Cs1 Se4 Tl1 Y2 (P-6m2)
functional: r²SCAN
lattice constant a: 4.202 Å
lattice constant c: 16.11 Å
density: 5.599 g/cm³
mean distance to the nearest neighbour: 3.031 Å
shortest distance from Tl to its first shell of neighbours: 3.338 Å
longest distance from Tl to its first shell of neighbours: 3.338 Å

Mo (Im-3m)
functional: MS-PBEl
theoretical band gap: 0.00 eV
lab value: band gap 0 eV (a metal, no gap)

Ti6Mo2Cu3Ni (I4mm)
functional: r2SCAN+rVV10
remark: doubtful: the cell and its end members may not have kept one structure
energy of mixing from Ti3MoCu2 and Ti3MoNi2 in the P4/mmm structure: 2.148 meV/atom

Al1 B2 Ga1 O7 Sr1 (R3), biaxially strained by +3% in the (0001) plane
functional: optPBE-vdW
volume: 15.2 Å³ per atom

C1 Ge1 Si8 (R3m), external pressure of 4 GPa
functional: PBEsol
theoretical band gap: 0.00 eV

C2 Si3 (Cm), biaxially strained by +0.8% in the (001) plane
functional: PET-OMAD-S (machine-learned potential)
energy relative to the unstrained cell: 1.182 meV/atom
mean in-plane stress, positive in tension: 2.054 GPa

Pb1 Se5 Sr4 (I4/m)
functional: PBEsol
volume: 29.5 Å³ per atom

C1 N3 Nb2 Ta2 (Amm2)
functional: PBEsol
bulk modulus: 335 GPa

Sr3STe2 (I4/mmm)
functional: LDA
formation energy: -2.01 eV per atom

NaAgF6 (R-3)
functional: PBEsol
lowest optical phonon at the zone centre (negative if imaginary): 76.15 cm⁻¹
mean electronic relative permittivity: 2.748
long-wavelength refractive index (mean over directions): 1.658

Ni1 Pt1 Ti1 Zn1 (I-4m2), [100] axis strained uniaxially by -1.5%
functional: MGGAC
mean Fermi velocity: 1.679 10⁵ m/s

fergusonite LuNbO4 (C2/c), +2% biaxial strain in the (001) plane
functional: PBEsol
volume: 11.9 Å³ per atom

Ba2 H1 N1 (R3m)
functional: DD-RSH-CAM
theoretical smallest direct gap: 2.625 eV

Al1 As1 Ga3 Sb3 (P3m1), [11-20] axis strained uniaxially by -2%
functional: PET-OMAD-S (machine-learned potential)
energy relative to the unstrained cell: 2.738 meV/atom
uniaxial stress, positive in tension: -1.592 GPa

NaTl2GaF6 (P-3m1)
functional: r²SCAN
volume: 17.8 Å³ per atom

Ag3 Rb1 Se2 (P-3m1)
functional: r²SCAN
hole mass (harmonic mean over directions): 0.575 m_e

HfZrN2O (I4mm), at 3 GPa
functional: PBEsol
theoretical band gap: 1.67 eV

Zr4CO3 (P2/m), on the lattice of Zr4CN3
functional: PBEsol
density of states within about 0.2 eV of the Fermi level: 0.367 states/eV per atom

As1 La2 Te1 (P4/mmm)
functional: r²SCAN
volume: 31.9 Å³ per atom

As1 Cu4 P3 Ra2 (Amm2)
functional: LDA
formation energy: -0.51 eV per atom

Bi2 Co2 Ti1 V1 (P-4m2)
functional: r2SCAN+rVV10
remark: doubtful
volume: 17.7 Å³ per atom

Ga1 Nb1 Ni2 (P4/mmm)
functional: SevenNet-0 (machine-learned potential)
shear modulus (Hill average): 37.50 GPa
Young's modulus (Hill average): 104.5 GPa
elastic constant C11: 187.2 GPa
elastic constant C12: 151.0 GPa
elastic constant C13: 143.7 GPa
elastic constant C33: 211.2 GPa

Co3 Fe2 Ge1 (P-3m1), [0001] axis strained uniaxially by -2%
functional: PBEsol
remark: without LO-TO splitting
highest zone-center phonon: 290 cm⁻¹

Ga1 Na1 O2 (R-3m), biaxially strained by +2% in the (0001) plane
functional: PET-OMat-S (machine-learned potential)
energy relative to the unstrained cell: 8.201 meV/atom
mean in-plane stress, positive in tension: 5.990 GPa

C1 Mn3 Zn1 (Pm-3m)
functional: vdW-DF-C09
density of states within about 0.4 eV of the Fermi level: 0.815 states/eV per atom
spin polarisation near the Fermi level: -34.34 %
largest spin moment on one atom: 2.442 μB
lab value: ordered moment 1.3 μB (powder, for Mn, 295 K, neutron diffraction)

Li1 Rh1 Te2 (R-3m)
functional: PBEsol0
theoretical band gap: 1.02 eV

La1 P1 Rh2 Si2 (I4/mmm)
functional: MACE-MPA-0 (machine-learned potential)
bulk modulus: 101 GPa

MgWO4 (Cmcm)
functional: PBEsol
static dielectric constant: 6.5
lab value: MgWO4 (P2/c): static permittivity 18 (298 K, eps11 component, 5-500 kHz)

B1 C1 K1 (P63/mmc)
functional: HSE06
theoretical smallest direct gap: 1.675 eV
median energy of the optical transitions: 3.802 eV

Ge1 Mg1 N2 (I-42d), biaxially strained by -2.4% in the (110) plane
functional: AK13
theoretical band gap: 3.95 eV
lab value: Ge1 Mg1 N2 (Pna21): band gap 4.28 eV (film, optical transmittance)

Y3LuAl4 (Im-3m)
functional: r²SCAN
density: 4.982 g/cm³
mean distance to the nearest neighbour: 3.098 Å
lattice constant a: 7.155 Å
mean distance from Y to its 8 nearest neighbours: 3.098 Å
mean distance from Lu to its 8 nearest neighbours: 3.098 Å

Ge2 Sn3 (R3m)
functional: r²SCAN
lattice constant a: 4.404 Å
lattice constant c: 53.84 Å
density: 5.525 g/cm³
mean distance to the nearest neighbour: 2.658 Å
shortest distance from Sn to its first shell of neighbours: 2.645 Å
longest distance from Sn to its first shell of neighbours: 2.853 Å